| Formula | Space group | Case | Functional | Calculated minimum direct band gap [eV] | experiment |
|---|---|---|---|---|---|
| Na2CsSbSeS3 | Cm | - | evGW@r²SCAN | 4.809 | - |
| ZnBeMgSe3 | P3m1 | - | PBEsol | 2.059 | - |
| Zn2MgF6 | P-31m | at 12 GPa | DD-RSH-CAM | 12.61 | - |
| Sc2SbAsO6 | R3m | -1.6% biaxial strain in the (10-10) plane | DSH | 6.257 | - |
| In3GaP4 | Pmm2 | - | HISS+SOC | 1.916 | In0.75Ga0.25P (P63mc): band gap 1.6 eV (nanostructure, 10 K, photoluminescence assigned to band-to-band emission) |
| niobium pentoxide | C2/m | +3% uniaxial deformation along [001] | LDA | 2.740 | unstrained Nb2O5 (orthorhombic, Pbam): band gap 3.5 eV |
| Al5PBi2Sb2 | R3m | - | HISS | 0.788 | - |
| TiSi4C5 | I-4 | - | HSE06 | 2.740 | - |